When unstrained Ta3Au (A15, Pm-3n) is measured, the band gap is 0 eV (a metal, no gap). HSE06 hybrid DFT predicts that A15 Ta3Au (under uniaxial strain of +1% in the [001] direction) has a computed band gap of 0.00 eV. HSE12 predicts that CrTe2 (space group P63/mmc) (remark: not the ground state; doubtful) has a computed band gap of 1.03 eV. GFN1-xTB (tight binding) gives anatase TiO2 (space group I41/amd) (+1% uniaxial strain along [110]) an energy relative to the unstrained cell of 0.590 meV/atom and a uniaxial stress, positive in tension of 1.852 GPa. As measured, unstrained MgSiO3 (R-3) has a volume of 8.75 Å³/atom (diffraction). PET-OMAD-S (machine-learned potential) predicts that MgSiO3 ilmenite (under uniaxial strain of +3% in the [0001] direction) has a volume of 9.0 Å³/atom. DFT (PBEsol) predicts that Ba3Mg2As4 (space group C2/m) (remark: without LO-TO splitting) has a highest zone-center phonon of 267 cm-1. r2SCAN+D3(BJ) gives P4Se4Br3Cl (space group Cm) a computed smallest direct gap of 0.873 eV. HSE06 hybrid DFT predicts that AgGa2Ge (space group P4/mmm) has a density of states within about 0.2 eV of the Fermi level of 0.383 states/eV per atom. DFT (PBEsol) gives PtGe (space group P213) a lowest optical phonon at the zone centre (negative if imaginary) of 39.35 cm⁻¹. DFT-LDA gives Ag2CdSnSTe3 (space group Cm) (remark: doubtful: it includes the strain energy of another functional's geometry) a formation energy of -0.16 eV/atom. PET-OMat-S (machine-learned potential) predicts that K2NiF4-type Ca2SiO4 (+2% equibiaxial strain in (100)) has a lowest optical phonon at the zone centre (negative if imaginary) of 184.0 cm⁻¹. r2SCAN meta-GGA gives MgAgAl4 (space group C2/m) (remark: without LO-TO splitting) a highest zone-center phonon of 314 cm-1. HSE06+D3(BJ) gives CaSb2S4 (space group R-3m) a computed smallest direct gap of 1.334 eV and a hole mass (harmonic mean over directions) of 0.596 m_e. r2SCAN meta-GGA predicts that TaPt (space group Pmma) has a bulk modulus of 265 GPa. r2SCAN meta-GGA predicts that Mo2RhCu (space group P4/mmm) has a density of states within about 0.2 eV of the Fermi level of 0.980 states/eV per atom and a mean Fermi velocity of 3.749 10⁵ m/s. r2SCAN meta-GGA predicts that ScIr2In (space group P4/mmm) has a resistivity at 300 K of 10.5 μΩ cm. HLE17 predicts that YBiO2I2 (space group P4mm) (+2% equibiaxial strain in (001)) has a computed band gap of 2.25 eV.